First-principles data

trigonal BiTeI in P3m1, #156 by r2SCAN+D4 => r2SCAN phonon thermal conductivity in the a direction at 300 K from Boltzmann transport theory 3.09 W/(m K), b-axis κl at T = 300 K obtained by solving the BTE with the r²SCAN functional 3.09 W/(m K), κL,c(300 K) from DFT (r2SCAN) + phonon BTE 0.64 W/(m K), four-phonon contribution to the total scattering rate of heat-carrying phonons at 300 K (BTE, r2SCAN) 10.5 %, phonon MFP at 50% of cumulative κL at 300 K from the Boltzmann transport equation with r2SCAN 22.0 nm, mean κ_lat at 300 K with no phonon–isotope scattering (r2SCAN phonon BTE) 2.28 W/(m K); vs experiment: thermal conductivity 0.86 W/(m K) (in the basal plane, 295 K, less the electrons' part), thermal conductivity 1 W/(m K) (polycrystal, 300 K, less the electrons' part, laser flash with Dulong-Petit heat capacity)
orthorhombic MgAl2GeN4 in Pmn2_1, #31 by r2SCAN => r2SCAN phonon thermal conductivity in the a direction at 300 K from Boltzmann transport theory 90.51 W/(m K), b-axis κl at T = 300 K obtained by solving the BTE with the r²SCAN functional 84.68 W/(m K), κL,c(300 K) from DFT (r2SCAN) + phonon BTE 90.40 W/(m K), phonon MFP at 50% of cumulative κL at 300 K from the Boltzmann transport equation with r2SCAN 345.7 nm, mean κ_lat at 300 K with no phonon–isotope scattering (r2SCAN phonon BTE) 97.26 W/(m K), four-phonon contribution to the total scattering rate of heat-carrying phonons at 300 K (BTE, r2SCAN) 1.7 %
cubic ordered GaSb0.125As0.875 in F-43m, #216 by r2SCAN => r2SCAN phonon thermal conductivity in the a direction at 300 K from Boltzmann transport theory 27.86 W/(m K), b-axis κl at T = 300 K obtained by solving the BTE with the r²SCAN functional 27.86 W/(m K), κL,c(300 K) from DFT (r2SCAN) + phonon BTE 27.86 W/(m K), phonon MFP at 50% of cumulative κL at 300 K from the Boltzmann transport equation with r2SCAN 245.5 nm, mean κ_lat at 300 K with no phonon–isotope scattering (r2SCAN phonon BTE) 28.38 W/(m K), four-phonon contribution to the total scattering rate of heat-carrying phonons at 300 K (BTE, r2SCAN) 9.3 %
tetragonal MgInGaTe4 in I-4, #82 by r2SCAN => r2SCAN phonon thermal conductivity in the a direction at 300 K from Boltzmann transport theory 3.53 W/(m K), b-axis κl at T = 300 K obtained by solving the BTE with the r²SCAN functional 3.53 W/(m K), κL,c(300 K) from DFT (r2SCAN) + phonon BTE 3.91 W/(m K), phonon MFP at 50% of cumulative κL at 300 K from the Boltzmann transport equation with r2SCAN 80.5 nm, mean κ_lat at 300 K with no phonon–isotope scattering (r2SCAN phonon BTE) 3.72 W/(m K), four-phonon contribution to the total scattering rate of heat-carrying phonons at 300 K (BTE, r2SCAN) 9.0 %
monoclinic CuGa5S8 in C2, #5 by r2SCAN => r2SCAN phonon thermal conductivity in the a direction at 300 K from Boltzmann transport theory 9.93 W/(m K), b-axis κl at T = 300 K obtained by solving the BTE with the r²SCAN functional 12.31 W/(m K), κL,c(300 K) from DFT (r2SCAN) + phonon BTE 9.72 W/(m K), phonon MFP at 50% of cumulative κL at 300 K from the Boltzmann transport equation with r2SCAN 159.0 nm, mean κ_lat at 300 K with no phonon–isotope scattering (r2SCAN phonon BTE) 10.80 W/(m K), four-phonon contribution to the total scattering rate of heat-carrying phonons at 300 K (BTE, r2SCAN) 10.8 %
monoclinic Zn2Sn2Sb3P in C2, #5 by r2SCAN+rVV10 => r2SCAN phonon thermal conductivity in the a direction at 300 K from Boltzmann transport theory 10.18 W/(m K), b-axis κl at T = 300 K obtained by solving the BTE with the r²SCAN functional 10.95 W/(m K), κL,c(300 K) from DFT (r2SCAN) + phonon BTE 10.40 W/(m K), phonon MFP at 50% of cumulative κL at 300 K from the Boltzmann transport equation with r2SCAN 183.9 nm, mean κ_lat at 300 K with no phonon–isotope scattering (r2SCAN phonon BTE) 10.83 W/(m K), four-phonon contribution to the total scattering rate of heat-carrying phonons at 300 K (BTE, r2SCAN) 13.0 %
monoclinic Cu3In2GaSe6 in C2, #5 by r2SCAN+rVV10 => r2SCAN phonon thermal conductivity in the a direction at 300 K from Boltzmann transport theory 5.60 W/(m K), b-axis κl at T = 300 K obtained by solving the BTE with the r²SCAN functional 5.82 W/(m K), κL,c(300 K) from DFT (r2SCAN) + phonon BTE 6.08 W/(m K), phonon MFP at 50% of cumulative κL at 300 K from the Boltzmann transport equation with r2SCAN 212.7 nm, mean κ_lat at 300 K with no phonon–isotope scattering (r2SCAN phonon BTE) 5.84 W/(m K), Γ_4ph/Γ_total of heat-carrying phonons (r2SCAN+vdW, 300 K) 16.1 %
tetragonal Ag2CdSiTe4 in I-4, #82 by r2SCAN+rVV10 => r2SCAN phonon thermal conductivity in the a direction at 300 K from Boltzmann transport theory 0.83 W/(m K), b-axis κl at T = 300 K obtained by solving the BTE with the r²SCAN functional 0.83 W/(m K), κL,c(300 K) from DFT (r2SCAN) + phonon BTE 0.73 W/(m K), phonon MFP at 50% of cumulative κL at 300 K from the Boltzmann transport equation with r2SCAN 34.6 nm, mean κ_lat at 300 K with no phonon–isotope scattering (r2SCAN phonon BTE) 0.81 W/(m K), four-phonon contribution to the total scattering rate of heat-carrying phonons at 300 K (BTE, r2SCAN) 30.5 %
monoclinic HgCd2Te3 in Cc, #9 by r2SCAN+rVV10 => r2SCAN phonon thermal conductivity in the a direction at 300 K from Boltzmann transport theory 0.93 W/(m K), b-axis κl at T = 300 K obtained by solving the BTE with the r²SCAN functional 0.80 W/(m K), κL,c(300 K) from DFT (r2SCAN) + phonon BTE 0.91 W/(m K), phonon MFP at 50% of cumulative κL at 300 K from the Boltzmann transport equation with r2SCAN 45.7 nm, mean κ_lat at 300 K with no phonon–isotope scattering (r2SCAN phonon BTE) 0.89 W/(m K), four-phonon contribution to the total scattering rate of heat-carrying phonons at 300 K (BTE, r2SCAN) 32.6 %
SrGeOSe2 in P212121 by r2SCAN+rVV10 => r2SCAN phonon thermal conductivity in the a direction at 300 K from Boltzmann transport theory 1.26 W/(m K), b-axis κl at T = 300 K obtained by solving the BTE with the r²SCAN functional 0.69 W/(m K), κL,c(300 K) from DFT (r2SCAN) + phonon BTE 0.74 W/(m K), phonon MFP at 50% of cumulative κL at 300 K from the Boltzmann transport equation with r2SCAN 6.3 nm, mean κ_lat at 300 K with no phonon–isotope scattering (r2SCAN phonon BTE) 0.91 W/(m K), four-phonon contribution to the total scattering rate of heat-carrying phonons at 300 K (BTE, r2SCAN) 9.9 %
alpha-Zn3V2O8 by r2SCAN => r2SCAN phonon thermal conductivity in the a direction at 300 K from Boltzmann transport theory 3.05 W/(m K), b-axis κl at T = 300 K obtained by solving the BTE with the r²SCAN functional 3.03 W/(m K), κL,c(300 K) from DFT (r2SCAN) + phonon BTE 3.81 W/(m K), phonon MFP at 50% of cumulative κL at 300 K from the Boltzmann transport equation with r2SCAN 32.5 nm, mean κ_lat at 300 K with no phonon–isotope scattering (r2SCAN phonon BTE) 3.31 W/(m K), four-phonon contribution to the total scattering rate of heat-carrying phonons at 300 K (BTE, r2SCAN) 9.5 %
tetragonal AgGaTe2 in I-42d, #122 by r2SCAN+rVV10 => r2SCAN phonon thermal conductivity in the a direction at 300 K from Boltzmann transport theory 1.59 W/(m K), b-axis κl at T = 300 K obtained by solving the BTE with the r²SCAN functional 1.59 W/(m K), κL,c(300 K) from DFT (r2SCAN) + phonon BTE 1.53 W/(m K), phonon MFP at 50% of cumulative κL at 300 K from the Boltzmann transport equation with r2SCAN 42.9 nm, mean κ_lat at 300 K with no phonon–isotope scattering (r2SCAN phonon BTE) 1.58 W/(m K), four-phonon contribution to the total scattering rate of heat-carrying phonons at 300 K (BTE, r2SCAN) 27.0 %; vs experiment: thermal conductivity 1 W/(m K) (chalcopyrite, 300 K)
rhombohedral Sr2Zr7O16 in R-3, #148 by r2SCAN => r2SCAN phonon thermal conductivity in the a direction at 300 K from Boltzmann transport theory 5.67 W/(m K), b-axis κl at T = 300 K obtained by solving the BTE with the r²SCAN functional 5.67 W/(m K), κL,c(300 K) from DFT (r2SCAN) + phonon BTE 6.72 W/(m K), phonon MFP at 50% of cumulative κL at 300 K from the Boltzmann transport equation with r2SCAN 38.8 nm, mean κ_lat at 300 K with no phonon–isotope scattering (r2SCAN phonon BTE) 6.04 W/(m K), four-phonon contribution to the total scattering rate of heat-carrying phonons at 300 K (BTE, r2SCAN) 3.6 %
rock-salt MgSe in Fm-3m by r2SCAN+rVV10 => r2SCAN phonon thermal conductivity in the a direction at 300 K from Boltzmann transport theory 12.14 W/(m K), b-axis κl at T = 300 K obtained by solving the BTE with the r²SCAN functional 12.14 W/(m K), κL,c(300 K) from DFT (r2SCAN) + phonon BTE 12.14 W/(m K), phonon MFP at 50% of cumulative κL at 300 K from the Boltzmann transport equation with r2SCAN 102.6 nm, mean κ_lat at 300 K with no phonon–isotope scattering (r2SCAN phonon BTE) 12.57 W/(m K), four-phonon contribution to the total scattering rate of heat-carrying phonons at 300 K (BTE, r2SCAN) 19.5 %
LaTaN3 in P21/c by r2SCAN => r2SCAN phonon thermal conductivity in the a direction at 300 K from Boltzmann transport theory 5.52 W/(m K), b-axis κl at T = 300 K obtained by solving the BTE with the r²SCAN functional 4.65 W/(m K), κL,c(300 K) from DFT (r2SCAN) + phonon BTE 6.78 W/(m K), phonon MFP at 50% of cumulative κL at 300 K from the Boltzmann transport equation with r2SCAN 24.0 nm, mean κ_lat at 300 K with no phonon–isotope scattering (r2SCAN phonon BTE) 5.37 W/(m K), four-phonon contribution to the total scattering rate of heat-carrying phonons at 300 K (BTE, r2SCAN) 6.9 %
rhombohedral CaCdO2 in R-3m, #166 by r2SCAN => r2SCAN phonon thermal conductivity in the a direction at 300 K from Boltzmann transport theory 9.59 W/(m K), b-axis κl at T = 300 K obtained by solving the BTE with the r²SCAN functional 9.59 W/(m K), κL,c(300 K) from DFT (r2SCAN) + phonon BTE 6.75 W/(m K), phonon MFP at 50% of cumulative κL at 300 K from the Boltzmann transport equation with r2SCAN 16.2 nm, mean κ_lat at 300 K with no phonon–isotope scattering (r2SCAN phonon BTE) 8.80 W/(m K), four-phonon contribution to the total scattering rate of heat-carrying phonons at 300 K (BTE, r2SCAN) 10.0 %